Ca₃Cu₁₂Sn₁₆VO₄₈ (Fmm2, orthorhombic); HSE06; V/N: 11.2 Å³ per atom
Ba₁₆Co₁₅FeO₄₈ (P1, triclinic); r2SCAN+U; V/N: 13.3 Å³ per atom
Ba₂PbUO₆ (Fm3̄m, cubic); r2SCAN+rVV10; V/N: 17.8 Å³ per atom
Ti₂Nb₂C₃ (R3̄m, rhombohedral), spin polarization neglected; r2SCAN; V/N: 12.0 Å³ per atom
delta-NbN; r2SCAN; V/N: 10.7 Å³ per atom; vs experiment: volume 10.50 Å³/atom (diffraction)
LiInTeSe (Cc, monoclinic); r2SCAN+rVV10; V/N: 29.1 Å³ per atom
CuGaOSe (P2₁/c, monoclinic); r2SCAN; V/N: 17.6 Å³ per atom
AgBiTe (C2/m); r2SCAN+rVV10; V/N: 31.7 Å³ per atom
Dy₂Se₃ (Fddd, orthorhombic); r2SCAN; V/N: 28.9 Å³ per atom
BaGa₂Se₄ (P4/nbm, tetragonal); r2SCAN+rVV10; V/N: 28.5 Å³ per atom
Mg₂CrN₃ (Cmc2₁, orthorhombic); r2SCAN; V/N: 11.7 Å³ per atom
CaZnF4 (I41/a); r2SCAN; V/N: 12.7 Å³ per atom; vs experiment: volume 13.00 Å³/atom (diffraction)
YAu₂Si₂ (I4/mmm, tetragonal); r2SCAN; V/N: 18.4 Å³ per atom
Ba4Ir2O9 (P-62m); r2SCAN; V/N: 16.7 Å³ per atom
Mg2ZrO4 (C2/m); r2SCAN; V/N: 12.9 Å³ per atom
Zr₂ZnN (P6₃/mmc, hexagonal); r2SCAN; V/N: 16.3 Å³ per atom